First-principles data

Sb2V2P3Cl3 [Pmm2], at 2 GPa / r2SCAN / net moment 0.44 μB per atom
Co3F12Rb2Sn [R-3m] / r2SCAN / net moment 0.50 μB per atom
B4Fe2Mo [Immm] / PBE / net moment 0.20 μB per atom
B2 MnPd, +1.5% biaxial strain in the (001) plane, other dimensions held / PBEsol / net moment 0.00 μB per atom
Fe3Co2Ni7 [Pmmm], -3% biaxial strain in the (001) plane / PBE / net moment 1.30 μB per atom
CsMn2P2 [I4/mmm], spins alternating (001) planes / LDA / net moment 0.00 μB per atom
HfMo2ReS8 [P3m1] / MS2 / net moment 0.04 μB per atom
Al2NiTi [Fm-3m], at 4.5 GPa / PBEsol (remark: doubtful) / net moment 0.04 μB per atom
Fe6Co6PtNi [P4mm], +0.5% biaxial strain in the (100) plane / PBE / net moment 2.01 μB per atom
ordered FeSe0.5Te0.5 [P4mm], -2.4% biaxial strain in the (001) plane / r²SCAN+rVV10 / net moment 1.18 μB per atom
SrFeNO2 [P4/mmm], -2% biaxial strain in the (001) plane / PBE / net moment 0.43 μB per atom
FeNi2Hg3 [Fd-3m] / PBE / net moment 0.66 μB per atom
CrGeTe3 [R-3] / LDA / net moment 0.60 μB per atom [experiment: saturation moment per atom = 0.6 μB (layered van der Waals honeycomb, single crystal, 2 K, isothermal magnetization)]
AlCr2O6V [R3], +1% biaxial strain in the (0001) plane / PBE (remark: not the ground state) / net moment 0.80 μB per atom
MgCrPBr [Pmm2] / HSE06 / net moment 1.00 μB per atom
CeRhCd2In3 [P-4m2] / revTPSS / net moment 0.12 μB per atom
AgNaNi2O3 [P2_12_12_1] / PBE+U / net moment 0.00 μB per atom
Na2H4NiSe2O10 [P-1], +2% biaxial strain in the (100) plane / PBEsol / net moment 0.11 μB per atom
NaFeP2O7 [P21] / r2SCAN / net moment 0.00 μB per atom
AlMn [Pm-3m] / PBEsol / net moment 0.92 μB per atom
NiPt2RuSi4 [Pm] / PBE / net moment 0.00 μB per atom
Fe3Si [Pm-3n] / SCAN / net moment 1.89 μB per atom [experiment: Fe3Si (D0_3 (AlFe3 type), Fm-3m): saturation moment per atom = 1.21 μB (6.5 K)]
Cu7MnSb4 [Amm2], +2% uniaxial strain along [001] / PBE / net moment 0.27 μB per atom
CV [Fm-3m], on the lattice of NbC / PBE / net moment 0.00 μB per atom
CaO6PbV2 [P4/mmm] / PBE (remark: doubtful) / net moment 0.07 μB per atom
CoCu2Sn [Fm-3m] / PBEsol / net moment 0.20 μB per atom
Mn2Fe2PtNi3 [Amm2], -0.5% uniaxial strain along [100] / PBEsol / net moment 1.71 μB per atom
Ga2MnSe4 [I-42m] / r2SCAN / net moment 0.00 μB per atom
Al3O6V [R3], -3% biaxial strain in the (0001) plane / PBE / net moment 0.20 μB per atom
HfMn2O9Sr3 [P4mm] / r2SCAN / net moment 0.00 μB per atom
CrGa4 [C2/m] / PBEsol / net moment 0.00 μB per atom
FeInMo [I4mm] / RPBE / net moment 0.52 μB per atom